First-principles data

## CrGe2O6 (Pmn21)
r2SCAN+U results
volume: 9.4 Å³ per atom

## V3Ni6C2 (I4/mmm, #139)
r2SCAN results
volume: 10.3 Å³ per atom

## BaSe·2H2O (P4mm, #99)
r2SCAN+rVV10 results
volume: 13.4 Å³ per atom

## CaFe7O12 (Immm, #71)
r2SCAN+U results
volume: 10.4 Å³ per atom

## brannerite-type ZnV2O6 (C2/m)
r2SCAN+U results
volume: 11.1 Å³ per atom
experiment: ZnV2O6 (C2): volume 11.07 Å³/atom (diffraction)

## α-lithium gallate
HSE06 results
volume: 8.8 Å³ per atom
experiment: LiGaO2 (Pna21): volume 10.75 Å³/atom (diffraction)

## Mn2H3 (P-3m1, #164)
r2SCAN results
volume: 6.8 Å³ per atom

## K3Au5 (P-6m2, #187)
r2SCAN results
volume: 25.5 Å³ per atom

## SrPt2Si (Cmcm, #63)
PBE results
volume: 20.9 Å³ per atom

## LiMgPdSb (F-43m, #216)
PBE results
volume: 17.6 Å³ per atom

## Mn2HfIn (Fm-3m, #225)
r2SCAN results
volume: 17.4 Å³ per atom

## Ag2MnI4 (I-42m)
r2SCAN+U results
volume: 37.9 Å³ per atom

## SmCd2Ga2 (I4/mmm, #139)
r2SCAN results
volume: 21.4 Å³ per atom

## Gd2PdN2 (I4/mmm, #139)
r2SCAN results
volume: 15.6 Å³ per atom

## SrMn2F6 (C2/m, #12)
r2SCAN+U results
volume: 15.8 Å³ per atom

## Hf2IBr3 (Cm)
r2SCAN+rVV10 results
volume: 27.0 Å³ per atom

## BaAuPb (P63/mmc)
r2SCAN results
volume: 31.3 Å³ per atom

## Ba4Sb2S9 (I-4)
r2SCAN+rVV10 results
volume: 32.6 Å³ per atom

## KHg2InO4 (P2/m, #10)
r2SCAN results
volume: 17.9 Å³ per atom

## MnFeBO4 (Pnma, #62)
HSE06 results
volume: 9.5 Å³ per atom

## Sr2PtH6 (Cmce, #64)
r2SCAN results
volume: 12.1 Å³ per atom

## ThAsS (P4/nmm, #129)
r2SCAN results
volume: 22.6 Å³ per atom

## Li2BaZnAs2 (C2/m, #12)
PBE results
volume: 22.2 Å³ per atom

## sodium hexafluoroaluminate (P2_1/c, #14)
PBE results
volume: 12.3 Å³ per atom
experiment: volume 11.75 Å³/atom (diffraction)

## WRuB2 (Pmc2_1, #26)
r2SCAN results
volume: 10.0 Å³ per atom

## bismuth oxide (Pccn, #56)
PBE results
volume: 20.1 Å³ per atom
experiment: volume 17.62 Å³/atom (293 K, diffraction)

## CaMg2Bi2 (P-3m1, #164)
r2SCAN results
volume: 30.0 Å³ per atom
experiment: volume 29.76 Å³/atom (diffraction)

## Ni2MnSe4 (C2/m, #12)
r2SCAN+rVV10 results
volume: 17.9 Å³ per atom

## SrCaAl2 (Amm2, #38)
r2SCAN results
volume: 31.4 Å³ per atom

## Na2NiP2 (Cmcm, #63)
r2SCAN results
volume: 19.2 Å³ per atom

## Na6UMg2P (Pmmn)
r2SCAN results
volume: 32.9 Å³ per atom

## CsLi3(N3)4 (C2, #5)
r2SCAN results
volume: 15.4 Å³ per atom